DFT results

compound  symmetry  case  theory  remark  result  observed
HfSnTe4  Cmc21  Bi substituting for Te (site 4 of 4), 1 in 24  rVV10  -  substitution energy E_sub 0.72 eV  -
Ba3Zn4Si4  Immm  neutral Zn vacancy (3-fold site), 33-atom cell  AM05  -  electronic density of states near the Fermi level (within about 0.4 eV) 0.369 states/eV per atom  -
Ag2CdGeS4  Pna2_1  -  GGA-PBEsol  -  ΔHf -0.36 eV per atom  -
NiRuSb2Ti2  I-42d  (110) slab, 6.3-Å-thick slab  r2SCAN+rVV10  -  valence band maximum below the vacuum level 4.25 eV  -
Ag3SbSe3Te  R3m  -  HSE  -  average volume per atom 38.1 Å³ per atom  -
O3SrZr  Pnma  Ta_Zr defect, substitution level 1/8  HSE  doubtful  net spin magnetisation per cell 0.000 Bohr magnetons; maximum site-projected spin moment 0.000 Bohr magnetons  -
Ag2AuCa4In  R-3m  -  r2SCAN+SOC  -  electronic density of states near the Fermi level (within about 0.4 eV) 0.537 states/eV per atom  -
Cd5Se3Te2  R3m  (010) slab, 6.6-Å-thick slab  AM05  -  conduction band minimum below the vacuum level 3.71 eV  -
CsHSe  R3m  Te_Se defect, substitution level 1/16  r²SCAN  -  substitution energy E_sub 0.55 eV  -
CuGeSr  P6_3/mmc  -  r²SCAN  -  lattice parameter a 4.169 Å; unit-cell edge length c 9.307 Å  -
Ag2Ga7Sr3  C2/m  V_Ga^0 defect (site 1 of 3), vs. pure elements, 36 atoms/cell  r2SCAN+SOC  doubtful: it includes the strain energy of another functional's geometry  defect formation energy 1.27 eV  -
ScAgSn  P63mc  -  PET-MAD-S 1.6 (machine-learned potential)  -  average volume per atom 21.5 Å³ per atom  ScAgSn (P-62m): volume = 20.94 Å³/atom (293 K, diffraction)
NiSi  Pmmn  Au_Si defect, substitution level 1/16  r²SCAN  -  electronic density of states near the Fermi level (within about 0.4 eV) 0.211 states/eV per atom  -
GeSiSn2  I-42d  -  rev-vdW-DF2  doubtful: the gap is so narrow that the bands may be crossed or inverted  theoretical direct band gap 0.042 eV  -
Au3Ni2PdSn6  P-3m1  -  r²SCAN  -  electronic density of states near the Fermi level (within about 0.4 eV) 0.402 states/eV per atom  -
Al7BSb8  Imm2  -  PET-OMat-S (machine-learned potential)  -  Hill-averaged shear modulus GH 19.54 GPa; Young's modulus (Voigt–Reuss–Hill average) 51.51 GPa; maximum phonon frequency at Γ (simulation cell) 448.8 1/cm; enthalpy of mixing ΔH_mix from the P42/mnm end members AlSb and BSb 54.36 meV/atom; Poisson's ratio from the Hill-averaged bulk and shear moduli 0.318; hardness (Vickers, empirical estimate) 2.950 GPa  -